{"formula": "SrTa2O6", "sg": "P4/mmm", "experiment": "SrTa2O6 (Pnma): volume = 13.12 Å³/atom (diffraction)", "xc": "GGA-PBEsol", "atomic volume [Å³/atom]": 14}
{"formula": "HfTiN₂S", "sg": "I4mm, no. 107", "case": "+0.5% equibiaxial strain in (001)", "xc": "MS0", "elastic strain energy [meV/atom]": 0.478, "avg. in-plane stress (+ = tension) [GPa]": 1.157}
{"formula": "Ca2BeN2", "sg": "I4/mmm", "case": "on the lattice of Sr2BeN2", "xc": "GGA-PBEsol", "remark": "doubtful", "average high-frequency dielectric constant": 5.669, "directionally averaged long-wavelength refractive index": 2.381}
{"formula": "CdPbP₂", "sg": "I4̄2d, no. 122", "xc": "GGA-PBEsol", "atomic volume [Å³/atom]": 27}
{"formula": "Zn₂Hg₄Se₅Te", "sg": "P3m1, no. 156", "xc": "PET-OMAD-S (machine-learned potential)", "C44 [GPa]": 14.14, "Poisson's ratio from the Hill-averaged bulk and shear moduli": 0.365, "longitudinal sound speed in the polycrystalline material [km s⁻¹]": 3.091, "transverse wave speed cT in a polycrystalline solid [km s⁻¹]": 1.426, "Debye characteristic temperature from elastic data [K]": 158.5}
{"formula": "barium orthosilicate", "sg": "Fddd, no. 70", "xc": "PBE0+SOC", "calculated E_gap [eV]": 6.3}
{"formula": "NaAgYInI₆", "sg": "R3, no. 146", "case": "-1% equibiaxial strain in (0001)", "xc": "v2-sregTM", "calculated direct gap Eg,dir [eV]": 2.599}
{"formula": "SrMg₂Ti₂O₇", "sg": "Imm2, no. 44", "case": "external pressure of 8 GPa", "xc": "PET-OMat-S+D3(BJ) (machine-learned potential)", "atomic volume [Å³/atom]": 11}
{"formula": "SrAuBi", "sg": "P63/mmc", "xc": "MACE-MPA-0+D3(BJ) (machine-learned potential)", "wavenumber of the lowest-lying optical phonon at the Brillouin zone centre (negative if imaginary) [cm⁻¹]": -28.85}
{"formula": "wurtzite BeS", "sg": "P63mc", "xc": "PET-OMat-S (machine-learned potential)", "direction-averaged lattice contribution to the thermal conductivity at 300 K [W m-1 K-1]": 121.1, "in-plane (⊥ c) lattice thermal conductivity at 300 K [W m-1 K-1]": 123.7, "κL along the c axis at 300 K [W m-1 K-1]": 116.0, "average κL at 300 K (isotopically pure) [W m-1 K-1]": 129.4}
{"formula": "SbGaO₂S", "sg": "P4mm, no. 99", "xc": "HSE06+BSE", "n_BSE(589 nm)": 3.007}
{"formula": "Ti₂Co₃NiAl₆", "sg": "I4mm, no. 107", "case": "external pressure of 6 GPa", "xc": "GGA-PBEsol", "remark": "without LO-TO splitting", "maximum zone-center phonon frequency (no LO-TO splitting) [cm⁻¹]": 406}
{"formula": "carbon diselenide", "sg": "Cmce, no. 64", "xc": "r2SCAN+D3(BJ)", "remark": "without LO-TO splitting", "maximum zone-center phonon frequency (no LO-TO splitting) [cm⁻¹]": 1313}
{"formula": "Ta₃Rh₅", "sg": "Cmmm, no. 65", "xc": "r2SCAN+rVV10", "atomic volume [Å³/atom]": 15}
{"formula": "Rb₂ThAu₂Se₄", "sg": "C2/m, no. 12", "xc": "HSE", "calculated E_gap [eV]": 1.7}
{"formula": "HfTi₂IrAu₂Al₃", "sg": "Amm2, no. 38", "xc": "SevenNet-0 (machine-learned potential)", "bulk modulus [GPa]": 129}
{"formula": "Ta2NbC2Si", "sg": "I4mm", "xc": "vdW-DF3-opt2", "atomic volume [Å³/atom]": 14}
{"formula": "TiMo₂", "sg": "Fd3̄m, no. 227", "xc": "r²SCAN", "atomic volume [Å³/atom]": 17}
{"formula": "HfGaAl", "sg": "P4/nmm, no. 129", "xc": "LAK", "density of states within about 0.2 eV of the Fermi energy [states/eV per atom]": 0.354}
{"formula": "La2AuAl7", "sg": "P-4m2", "xc": "MACE-MPA-0 (machine-learned potential)", "remark": "without LO-TO splitting", "maximum zone-center phonon frequency (no LO-TO splitting) [cm⁻¹]": 371}
{"formula": "inverse spinel zinc orthostannate", "sg": "Imma, no. 74", "experiment": "Zn2SnO4 (inverse spinel, Fd-3m): highest zone-centre phonon = 667 cm⁻¹ (ceramic, 300 K, Raman spectroscopy)", "xc": "GGA-PBEsol", "remark": "without LO-TO splitting", "maximum zone-center phonon frequency (no LO-TO splitting) [cm⁻¹]": 623}
{"formula": "SbSBr", "sg": "P3m1", "experiment": "SbSBr (Pnma): band gap = 2.2 eV", "xc": "r2SCAN+rVV10", "calculated direct gap Eg,dir [eV]": 1.567}
{"formula": "AlPO4", "sg": "P21", "case": "+2.4% biaxial strain in the (001) plane", "experiment": "unstrained AlPO4 (phase not stated): optical gap = 8.1 eV", "xc": "HISS", "calculated E_gap [eV]": 8.2}
{"formula": "Y₂CoAl₃", "sg": "Cm, no. 8", "xc": "LDA", "remark": "doubtful: it includes the strain energy of another functional's geometry", "enthalpy of formation [eV/atom]": -0.4}
{"formula": "La₂Rh₃Zn", "sg": "R3̄m, no. 166", "xc": "AM05+SOC", "density of states within about 0.2 eV of the Fermi energy [states/eV per atom]": 0.488}
{"formula": "ZnHfO₃", "sg": "R3c, no. 161", "xc": "TASK", "remark": "doubtful", "hole effective mass (harmonic mean over directions) [m_e]": 3.226}
{"formula": "ordered MgSn₀.₅Si₀.₅O₃", "sg": "R3, no. 146", "xc": "vdW-DF2", "enthalpy of formation [eV/atom]": -2.6}
{"formula": "BeMgSn2P4", "sg": "I-42m", "xc": "TASK", "hole effective mass (harmonic mean over directions) [m_e]": 0.294}
{"formula": "SnCSi₃", "sg": "Cm, no. 8", "xc": "PET-OMAD-S (machine-learned potential)", "remark": "doubtful: the cell and its end members may not have kept one structure", "Sn₂Si₃–C₂Si₃ mixing energy (Cm endmembers as reference) [meV/atom]": 5.413}
{"formula": "ordered CdPbP₀.₅Sb₁.₅", "sg": "C2, no. 5", "xc": "GGA-PBEsol", "enthalpy of formation [eV/atom]": 0.1}
{"formula": "ordered Zn₀.₂₅Hg₀.₇₅S₀.₂₅Se₀.₂₅Te₀.₅", "sg": "Cm, no. 8", "xc": "GGA-PBEsol", "transverse wave speed cT in a polycrystalline solid [km s⁻¹]": 1.469, "Debye characteristic temperature from elastic data [K]": 160.4}
{"formula": "TlHHfF₆", "sg": "P1, no. 1", "xc": "GGA-PBEsol", "remark": "doubtful", "electron effective mass m* [m_e]": 0.76}